Calculated properties

1. TaNb6N7 (space group No. 187), (0001)-plane biaxial strain: -2.4%: PBE strain perpendicular to the (0001) plane 0.946 %
2. Pb2ZrSnO6 (space group No. 38), pressure: 6 GPa: PBE0@PBE calculated E_g 4.53 eV
3. HfZr2SiO8 (space group I-4), at 20 GPa: PBE V/N 10.0 A^3/atom
4. akimotoite (magnesium metasilicate): r²SCAN+rVV10 V/N 8.7 A^3/atom; vs measured: volume = 8.75 Å³/atom (diffraction)
5. cubic Laves phase lanthanum dialuminide: PBE crystal density 4.742 g/cm^3, average distance from each atom to its closest neighbor 3.045 Å, lattice parameter a 8.145 Å, La-site bond length averaged over the 16 nearest neighbours 3.414 Å; vs measured: density = 4.74 g/cm³ (X-ray density), a = 8.18 Å (C15 (Cu2Mg type), diffraction)
6. silicon(IV) oxide (SiO2) (space group No. 180), uniaxially strained by +1.5% along [1-100]: PBEsol (remark: doubtful) direction-averaged hole mass m_h (harmonic mean) 2.475 mₑ
7. hexagonal-diamond germanium (space group No. 194), uniaxially strained by +0.5% along [11-20]: LDA lowest ω_opt(Γ) (< 0 if imaginary) 53.35 cm⁻¹
8. ScBN2 (space group No. 8): rev-vdW-DF2 calculated E_g 1.10 eV